Calculated properties

Task: estimate the PET-OMat-S+D3(BJ) (machine-learned potential) result for SSeZn2 (R3m).
Answer: volume 21.0 A^3/atom

Q: What does SevenNet-0 (machine-learned potential) give for karrooite (MgO5Ti2) (Cmcm)?
A: The volume is 11.7 A^3/atom.
Experimentally, MgO5Ti2 (Cmcm) has a volume of 11.37 Å³/atom (diffraction).

Task: estimate the rVV10 result for STeTi (P3m1).
Answer: volume 23.9 A^3/atom

Q: What does PET-OMAD-S+D3(BJ) (machine-learned potential) give for Al6As3P2Sb (P31m)?
A: The volume is 22.3 A^3/atom.

Q: What does MACE-MPA-0 (machine-learned potential) give for SbTiO3 (R3m)?
A: The volume is 13.9 A^3/atom.

Task: estimate the DFT-PBEsol result for Ge2Si4W3 (Fmm2).
Answer: volume 13.9 A^3/atom

Q: What does DFT-PBE give for CuNiTi (I4mm)?
A: The volume is 13.0 A^3/atom.

Q: What does MEAM (force field) give for Li (Fm-3m)?
A: The volume is 21.3 A^3/atom.
Experiment gives it a volume of 21.35 Å³/atom (diffraction).

Q: What does DFT (LDA) give for Co2InScZr (Cmmm)?
A: The volume is 15.8 A^3/atom.

Task: estimate the SevenNet-l3i5 (machine-learned potential) result for HfO8Si2Zr (Cmmm).
Answer: volume 10.5 A^3/atom

Task: estimate the r2SCAN+rVV10 result for Ge2Sb2Se5 (P-3m1).
Answer: volume 24.9 A^3/atom

Q: What does DFT (LDA) give for CoCrS2Br2 (Pmm2)?
A: The volume is 19.5 A^3/atom.

Q: What does DFT-PBE give for Li4N4PbSr3 (I-42m)?
A: The volume is 18.0 A^3/atom.

Q: What does DFT-PBE give for Si2TiZr (Pmn2_1)?
A: The volume is 16.3 A^3/atom.

Q: What does PBE+D3(BJ) give for MoO4W (Cm)?
A: The volume is 11.4 A^3/atom.

Task: estimate the DFT-PBE result for F2N2Sc2Zn (F-43m).
Answer: volume 13.4 A^3/atom

Q: What does DFT-PBEsol give for Ga3PSb2 (Imm2)?
A: The volume is 25.4 A^3/atom.

Task: estimate the PET-OMat-S (machine-learned potential) result for La6O12TiV (P-62m).
Answer: volume 20.4 A^3/atom

Task: estimate the PET-OMat-S (machine-learned potential) result for NiW3 (Pm-3m).
Answer: volume 14.9 A^3/atom

Task: estimate the PET-MAD-S 1.6 (machine-learned potential) result for H4Na2Pd (I4/mmm).
Answer: volume 13.0 A^3/atom

Q: What does SevenNet-l3i5 (machine-learned potential) give for MoO6Te (P4mm)?
A: The volume is 14.3 A^3/atom.

Q: What does DFT-PBE give for marcasite FeTe2 (Pnnm)?
A: The volume is 21.2 A^3/atom.
Experimentally, FeTe2 (Pnnm) has a volume of 21.44 Å³/atom (diffraction).

Task: estimate the PET-MAD-S 1.6 (machine-learned potential) result for Heusler LiPd2Ga (Fm-3m).
Answer: volume 13.6 A^3/atom

Task: estimate the PET-OMat-S (machine-learned potential) result for Cs3NbAl2C3 (P-62m).
Answer: volume 22.7 A^3/atom

Task: estimate the MEAM (force field) result for Pd5Cu2 (C2/m).
Answer: volume 13.7 A^3/atom

Task: estimate the PET-OMat-S (machine-learned potential) result for CdSSe2TeZn3 (Cmm2).
Answer: volume 25.6 A^3/atom

Task: estimate the PET-OMat-S (machine-learned potential) result for HfSi2Ti (Pmn2_1).
Answer: volume 16.1 A^3/atom

Task: estimate the MEAM (force field) result for AlTi (P-6m2).
Answer: volume 16.8 A^3/atom

Q: What does DFT (LDA) give for tetragonal HfO3Sr (I4/mcm)?
A: The volume is 13.1 A^3/atom.

Q: What does SevenNet-0 (machine-learned potential) give for nickeline (AsNi) (P6_3/mmc)?
A: The volume is 14.4 A^3/atom.
In experiments on it, the volume is 14.07 Å³/atom (diffraction).

Task: estimate the DFT-PBEsol result for Pb2SeTe (R-3m).
Answer: volume 30.6 A^3/atom

Q: What does DFT-PBEsol give for GeSi (C2/c)?
A: The volume is 21.4 A^3/atom.